First-principles data

formula	symmetry	system	functional	remark	result	observed
trigonal ordered GaP0.5Sb0.5(11-20) surface	P3m1	6.1 Å film	GGA-PBE	-	EA 4.53 eV	-
rhombohedral BiInSe3	R3m	atomically thin sheet, 1 layer	r²SCAN+D4	doubtful	EA 4.46 eV	-
Rb12IClBr10	C2/m	-	PET-MAD-S 1.6 (machine-learned potential)	-	ΔE_f -2.06 eV/atom	-
hexagonal ZrS	P63/mmc	-	GGA-PBEsol	-	ΔE_f -1.76 eV/atom	-
tetragonal ordered Mg0.5Zn0.5O	P-4m2	neutral O_{i}, 32-atom cell	GGA-PBE	-	computed maximum gap around the Fermi energy 1.864 eV; computed energy gap between occupied and unoccupied states 1.864 eV	Mg0.5Zn0.5O (alloy): band gap = 4.5 eV (film, metastable solid solution)
α-WO3	P4/nmm	neutral V_{W}, 32-atom cell	r²SCAN	doubtful	total magnetic moment per cell 6 μ_B; maximum site-projected spin moment 2.052 μ_B	-
orthorhombic Ga3PBi2(100) surface	Imm2	4.2 Å film	r²SCAN+SOC	doubtful: it includes the strain energy of another functional's geometry	surface energy γ 0.36 J m⁻²	-
2H-CuGaO2	P63/mmc	-	r²SCAN+D3(BJ)-ATM	-	volume per atom 10.8 A^3/atom	CuGaO2 (R-3m): volume = 11.32 Å³/atom (diffraction)
orthorhombic B3Sb2As(100) surface	Imm2	5.4 Å film	SCAN	doubtful: it includes the strain energy of another functional's geometry	surface energy γ 1.36 J m⁻²	-
2H-TaS2	-	Se_{S}, 1 in 16	MACE-MPA-0 (machine-learned potential)	doubtful: it includes the strain energy of another functional's geometry	substitutional energy 0.26 eV	-
CoNi	R-3m	-	GGA-PBEsol	-	magnetization M 1.12 μB/atom	Co0.5Ni0.5 (alloy, fcc, Fm-3m): saturation moment per atom = 1.173 μB (298 K)
CuPt-ordered GaP0.5As0.5	-	neutral V_{As}, 28-atom cell, from the pure elements	PBEsol+D3	doubtful: it includes the strain energy of another functional's geometry	defect formation energy 2.59 eV	-